Calculated properties

1. ZrGa2-type Al2Ti: r2SCAN meta-GGA electronic density of states near the Fermi level (within about 0.2 eV) 0.404 states/eV per atom
2. Cs3H2F (Cmcm, no. 63): G0W0+BSE exciton binding energy (lowest direct state) 0.955 eV, energy of the first bright exciton 3.805 eV, photon energy at which the absorption coefficient reaches 10 μm⁻¹ 3.657 eV, spectral reflectance at 589 nm 7.148 %, n(589 nm) 1.730
3. HfCrF6 (I4/mmm, no. 139), AFM, alternating (101) planes: HSEsol max. atomic spin moment ms 3.757 μB
4. HfNa2Cs2Se4 (C222, no. 21): DFT (PBEsol) E_f -1.23 eV per atom
5. NiCs2F5 (P4/mmm, no. 123): r2SCAN+rVV10 E_f -2.65 eV per atom
6. fcc Ag, +1.5% isotropic strain within the (111) plane: HSE06 hybrid DFT (remark: doubtful: the k-mesh, or the interpolation on it, may be too coarse) elastic strain energy 0.898 meV atom⁻¹, half-trace of the in-plane stress tensor (compression negative) 1.193 GPa
7. MoZr2Ge2 (P4/mbm, no. 127), +2% isotropic strain within the (100) plane: MACE-MPA-0 (machine-learned potential) volume 18.2 Å^3/atom
8. Zn2CdMg3Te6 (Cm, no. 8): DFT (PBEsol) volume 31.7 Å^3/atom
9. V3S2Se4 (P3m1, no. 156): r2SCAN+D3(BJ) volume 19.9 Å^3/atom
10. InCoRe (I4mm, no. 107): HSE06 hybrid DFT magnetic moment 0.31 μB per atom
11. FeIr2Nb (Cmcm, no. 63): DFT (PBEsol) electronic density of states near the Fermi level (within about 0.2 eV) 0.820 states/eV per atom, spin polarization near EF -36.32 %, max. atomic spin moment ms 0.880 μB
12. C4H12Cl2CoN20 (P4nc), at 16 GPa: HSE06 hybrid DFT volume 7.7 Å^3/atom [experimental value: C4H12Cl2CoN20 (P4nc) at ambient pressure: volume 10.23 Å³/atom (153 K, diffraction)]
13. V2NbZrN4 (P4/mmm, no. 123): HSE06 hybrid DFT max. atomic spin moment ms 1.956 μB
14. Ca4ZnO5 (I4), +1.5% biaxial strain in the (001) plane: DFT (PBEsol) volume 13.1 Å^3/atom
15. ordered Ga0.25Al0.75As (R3m, no. 160): DFT (PBEsol) cell parameter a 4.015 Å, cell parameter along the c axis 39.32 Å, density 4.088 g/cc, nearest-neighbor distance averaged over all atoms 2.457 Å, shortest Ga nearest-neighbour distance 2.454 Å, longest center-to-vertex distance in the Ga coordination polyhedron 2.458 Å
16. rhombohedral S (R-3), +1.5% biaxial strain in the (0001) plane: r2SCAN meta-GGA orientationally averaged effective hole mass (harmonic average) 2.852 m0
17. AlK3F6 (I4/m, no. 87), fixed Rb3AlF6 cell: DFT (PBEsol) effective mass of electrons 0.56 m0
18. Cd3GeS3Te (Amm2, no. 38), -3% isotropic strain within the (001) plane: HSE06 hybrid DFT effective mass of electrons 0.37 m0
19. ordered CsBaAs0.5Sb0.5 (P4mm, no. 99): PBEsol+D3(BJ)+U+SOC calculated min. direct gap 0.822 eV
20. VSi7C8 (P3m1): PET-OMat-S (machine-learned potential) E_f -0.18 eV per atom
21. Mo2Ta (Fd-3m, no. 227), fixed TaV2 cell: MACE-MPA-0 (machine-learned potential) B0 504 GPa
22. NiPtMo2Si2 (F-43m, no. 216): PET-OMat-S (machine-learned potential) E_f 0.04 eV per atom
23. TiZrCoSi2 (C2/m): r2SCAN meta-GGA electronic density of states near the Fermi level (within about 0.2 eV) 0.689 states/eV per atom
24. GaNaCl3Br (Cm, no. 8), ordered, space group Cm, 44% unlike pairs: r2SCAN meta-GGA (remark: doubtful) orientationally averaged effective hole mass (harmonic average) 2.093 m0
25. SrGeH6 (R-3m, no. 166): SOGGA G_VRH 22.45 GPa, Young's modulus (Voigt–Reuss–Hill average) 57.63 GPa, C11 85.31 GPa, C12 21.46 GPa, C13 9.66 GPa
26. Ca2Ga2O5 (Ima2), -1.2% uniaxial strain along [010]: r2SCAN meta-GGA longest center-to-vertex distance in the Ga coordination polyhedron 2.115 Å, mean ε_trans 0.402 %
27. SnCo2Pd5 (I4/mmm, no. 139): HSE06 hybrid DFT electronic density of states near the Fermi level (within about 0.2 eV) 0.296 states/eV per atom, spin polarization near EF -15.14 %, max. atomic spin moment ms 2.502 μB
28. Ge2Te2Se (Cmc2_1, no. 36): DFT (PBEsol) cell parameter a 3.892 Å, b-axis lattice constant 23.13 Å, cell parameter along the c axis 5.626 Å, density 6.286 g/cc, nearest-neighbor distance averaged over all atoms 2.704 Å
29. InTlKF7 (Amm2, no. 38): r2SCAN meta-GGA volume 15.8 Å^3/atom
30. Ba2PtO2F2 (I4/mmm), -3.6% biaxial strain in the (110) plane: r2SCAN meta-GGA volume 16.7 Å^3/atom
31. ZnNi3La2Sb4 (P-4m2, no. 115), -0.5% [110] uniaxial strain: DFT (PBEsol) elastic strain energy 0.205 meV atom⁻¹, uniaxial stress σ (positive in tension) -0.379 GPa
32. Zn12Mn (Im-3, no. 204), fixed MnAl12 cell: r2SCAN meta-GGA nearest-neighbor distance averaged over all atoms 2.686 Å, mean distance between the zinc site and the 11 closest atoms 2.766 Å